DFT results

Task: estimate the HSE06 result for a sheet of Sn$_{3}$SSe$_{3}$Te$_{2}$.
Answer: calculated energy band gap 0.6 eV

Experiment gives WSi2 (I4/mmm) a highest zone-centre phonon of 450 cm⁻¹ (film, Raman scattering).
Task: estimate the PET-OMat-S (machine-learned potential) result for tetragonal WSi2 (I4/mmm) (-0.5% biaxial strain in the (001) plane) (remark: without LO-TO splitting).
Answer: ω$_{max}$(Γ) 433 cm⁻¹

Q: What does HSE06@PBE give for BAl$_{2}$PAs$_{2}$ (Imm2, No. 44)?
A: The calculated minimum direct band gap is 1.421 eV.

Task: estimate the PET-OMat-S (machine-learned potential) result for Ag$_{5}$CuSn$_{2}$ (Pmm2, No. 25) (remark: without LO-TO splitting).
Answer: ω$_{max}$(Γ) 147 cm⁻¹

Task: estimate the PBEsol result for Au2Ag2In (P3m1) (on the lattice of Au2Cu2In).
Answer: average nearest-neighbor distance 2.751 Å and ⟨d⟩ from the Ag site to its 12 NNs 2.821 Å

Task: estimate the LDA result for MnFe (Pm$\bar{3}$m, No. 221).
Answer: net magnetic moment μ 1.4 μB/atom

Q: What does revPBE give for ordered Hg$_{0.5}$Zn$_{0.5}$S$_{0.5}$Se$_{0.5}$ (R3m, No. 160) (remark: doubtful: the gap is so narrow that the bands may be inverted)?
A: The effective mass of electrons is 0.03 m_e.

Task: estimate the PET-OMat-S (machine-learned potential) result for CaYb (Pmmn, No. 59) (remark: doubtful: it relaxed to a cell whose proportions differ from the given one's by over 8%).
Answer: average volume per atom 35 A^3/atom

Q: What does PBEsol0 give for ordered InTe$_{0.25}$Se$_{0.25}$S$_{0.5}$ (P3m1, No. 156)?
A: The calculated minimum direct band gap is 1.080 eV.

Task: estimate the PBE result for In4NPSb2 (R3m).
Answer: E$_{f}$ 0.1 eV/atom

Q: What does Tersoff (force field) give for open-framework Si (Si24) (Cmcm)?
A: The lowest optical phonon frequency at Γ (imaginary shown as negative) is 60.58 cm⁻¹.

Q: What does PBE give for zinc metastannate (ZnSnO$_{3}$) (Pnma, No. 62)?
A: The E$_{f}$ is -1.5 eV/atom.

Q: What does PBEsol give for Ni$_{7}$Ge$_{2}$Si$_{2}$ (P3m1, No. 156) (under 8 GPa)?
A: The average volume per atom is 11 A^3/atom.

Measurements on unstrained AgAl (R-3m) find a volume of 17.18 Å³/atom (diffraction).
Q: What does SevenNet-0 (machine-learned potential) give for AgAl (P$\bar{6}$m2, No. 187) (+1% equibiaxial strain in (0001))?
A: The average volume per atom is 17 A^3/atom.

Task: estimate the GFN1-xTB (tight binding) result for a sheet of ordered W$_{0.5}$Mo$_{0.5}$Se$_{2}$.
Answer: lowest optical phonon frequency at Γ (imaginary shown as negative) 88.42 cm⁻¹

In experiments on Li2CuO2 (Immm), the saturation moment per atom is 0.198 μB (single crystal, in a saturating field, 1.45 K, pulsed-field magnetization to 60 T).
Task: estimate the PBE+D3(BJ) result for Li2CuO2 (Immm).
Answer: net magnetic moment μ 0.2 μB/atom